DFT results

| formula | space group | theory | calculated band gap by G0W0 [eV] | measured |
|---|---|---|---|---|
| SiTe | Cmc2$_1$, orthorhombic | G0W0 from r2SCAN | 1.13 | SiTe (amorphous): optical gap 1.24 eV (mobility edge to mobility edge transition, pump-probe reflectivity) |
| CsTlO$_2$ | P6$_3$/mmc, hexagonal | G0W0 from r2SCAN | 2.21 | - |
| Ba$_3$Nb$_4$O$_{13}$ | C2/c, monoclinic | G0W0 from r2SCAN | 6.67 | - |
| Pb$_3$SnTe$_4$ | Pm-3m, cubic | G0W0 from r2SCAN | 0.42 | - |
| CdZn$_2$Te$_3$ | Cc, monoclinic | G0W0 from r2SCAN | 2.22 | - |
| ordered In$_{0.5}$Ga$_{0.5}$Se | P3m1, trigonal | G0W0 from r2SCAN | 1.18 | - |
| ZnSbO3 | R3 | G0W0 from r2SCAN | 2.59 | - |
| Sb$_3$AsTe$_6$ | R3m, rhombohedral | G0W0 from r2SCAN | 0.41 | - |
| CdInSbTe | R3m | G0W0 from r2SCAN | 0.80 | - |
| Bi$_2$GeS$_4$ | R-3m, rhombohedral | G0W0 from r2SCAN | 1.12 | - |
| KLaTe$_2$ | R-3m, rhombohedral | G0W0 from r2SCAN | 2.67 | - |
| ordered Bi$_2$Te$_{1.5}$S$_{1.5}$ | Cm, monoclinic | G0W0 from r2SCAN | 0.71 | Bi2Te1.5S1.5 (alloy, R-3m): band gap 0.2 eV (ARPES at 10-80 K) |